Calculated properties

cesium potassium silver oxide CsKAg2O4 (C2), under biaxial strain of -2% in the (001) plane by optB88-vdW => calculated energy band gap 1.44 eV
nickel silver silicide NiAg2Si (I4/mmm) by PBEsol => volume 14.1 Å^3/atom
Hf-Rh-Al compound Hf2RhAl3 (R-3m) by LDA => volume 16.1 Å^3/atom
Sr-Pd-Cu compound Sr2PdCu (R3m) by WC (remark: without LO-TO splitting) => ω_max(Γ) 217 cm-1
Mo2IrNi (Pmmm) by PBEsol => electronic density of states near the Fermi level (within about 0.2 eV) 0.724 states/eV per atom, mean Fermi speed 3.847 10⁵ m/s, modulus of rigidity (Hill average) 144.1 GPa, polycrystalline Young's modulus (Hill) 372.6 GPa, Poisson's ratio (Voigt–Reuss–Hill average) 0.293, aggregate compressional wave velocity VP 6.061 km/s
cubic Ca2Sn, [001] axis strained uniaxially by -2% by BLYP+D3 => volume 34.1 Å^3/atom
magnesium strontium sulfide Mg2SrS3 (P-3m1) by TASK => effective mass of electrons 0.48 mₑ
Hg6S3Se2Te (P31m) by Stillinger-Weber (force field) => elastic stiffness constant C44 18.15 GPa, Poisson's ratio (Voigt–Reuss–Hill average) 0.343, aggregate compressional wave velocity VP 3.245 km/s, speed of sound (shear waves, polycrystal) 1.587 km/s, Debye temperature from elastic constants 176.1 K
Ti-Nb compound TiNb5 (Cmmm), at a pressure of 7.5 GPa by BEEF-vdW => calculated energy band gap 0.00 eV
YAu2Ge2 (I4/mmm) by HSEsol => calculated energy band gap 0.00 eV
rubidium hafnium chloride Rb2HfCl6 (R-3) by PBEsol => calculated smallest direct gap 4.027 eV
Pt-Al compound Pt2Al (Fm-3m), same cell size and shape as Au2Al by HSE06 => electronic density of states near the Fermi level (within about 0.2 eV) 0.206 states/eV per atom, mean Fermi speed 12.75 10⁵ m/s
Ti3Rh2NiGaAl2 (Amm2) by r2SCAN+rVV10 => electronic density of states near the Fermi level (within about 0.2 eV) 0.323 states/eV per atom
CsCl-type AuMg, under biaxial strain of +2.25% in the (001) plane by r²SCAN => wavenumber of the lowest-lying optical phonon at the Brillouin zone centre (negative if imaginary) 190.1 cm-1
cubic perovskite BaZrO3 by PET-MAD-S 1.6 (machine-learned potential) => volume 14.8 Å^3/atom [experiment: volume = 14.73 Å³/atom (diffraction)]
potassium gallium hydride K2GaH5 (P4/mmm) by GW (G0W0@HSE06) => calculated smallest direct gap 3.905 eV
Rb3P (P6/mmm) by PET-OMat-S (machine-learned potential) => heat of formation -0.11 eV per atom
Cu2Tl2Se3S (C2), at a pressure of 4 GPa by SevenNet-l3i5 (machine-learned potential) => wavenumber of the lowest-lying optical phonon at the Brillouin zone centre (negative if imaginary) 37.45 cm-1
Zr2InC (R3m) by r²SCAN => electronic density of states near the Fermi level (within about 0.2 eV) 0.255 states/eV per atom, mean Fermi speed 5.922 10⁵ m/s, Drude plasma energy ħω_p averaged over directions 3.748 eV, intraband plasma energy for polarisation parallel to the basal plane 4.466 eV, Drude plasma frequency for light polarized along c 1.500 eV, ρ × λ (directional average) 23.17 10⁻¹⁶ Ω m²
ruthenium silicide RuSi2 (I4/mcm) by PET-OMat-S (machine-learned potential) (remark: without LO-TO splitting) => ω_max(Γ) 414 cm-1
Ag2PbS3 (Cmc21), on the lattice of Ag2GeS3 by AM05 => calculated energy band gap 0.00 eV
La2AsS (P4/mmm) by HSE06 => elastic stiffness constant C13 24.66 GPa, elastic stiffness constant C33 187.5 GPa, elastic stiffness constant C44 32.10 GPa, Poisson's ratio (Voigt–Reuss–Hill average) 0.251, aggregate compressional wave velocity VP 4.895 km/s, speed of sound (shear waves, polycrystal) 2.823 km/s
strontium cadmium oxide SrCdO2 (P4/mmm), same cell size and shape as SrCaO2 by MN12-SX => calculated energy band gap 1.34 eV
MgGaAlSeSTe2 (P1), under biaxial strain of +1% in the (010) plane by PBEsol => volume 27.8 Å^3/atom
InGa5P4As2 (P3m1) by r²SCAN => reciprocal of the direction-averaged inverse hole effective mass 0.263 mₑ
Be2Cd2S3Se (P3m1) by GW (G0W0@r2SCAN) => calculated energy band gap 2.30 eV
cesium silver rhodium fluoride CsAg2RhF6 (R-3), +1.6% strain along [11-20], no Poisson relaxation by r²SCAN (remark: without LO-TO splitting) => ω_max(Γ) 509 cm-1
V4ZnC2S (P-6m2) by r²SCAN => basal-plane resistivity due to electron-phonon scattering at 300 K 49.04 μΩ cm, phonon-limited resistivity along the c axis at 300 K 55.43 μΩ cm, λep 0.498, electron mean free path λ (300 K) 2.907 nm
copper tin fluoride CuSnF6 (P-1), [010] axis strained uniaxially by -3% by r²SCAN => largest local spin magnetic moment μ_spin 0.817 μB, strain-induced change in total energy 1.100 meV atom⁻¹, uniaxial stress (tension positive) -0.913 GPa
KSrSCl (R3m) by PET-OMat-S (machine-learned potential) => modulus of rigidity (Hill average) 14.32 GPa, polycrystalline Young's modulus (Hill) 35.82 GPa, elastic stiffness constant C11 48.53 GPa, elastic stiffness constant C12 14.95 GPa, elastic stiffness constant C13 13.79 GPa, elastic stiffness constant C33 35.70 GPa
Ta7W (Cmmm) by HSE06 => volume 17.8 Å^3/atom
K2Pt3Te4 (Fmmm) by r²SCAN => volume 30.8 Å^3/atom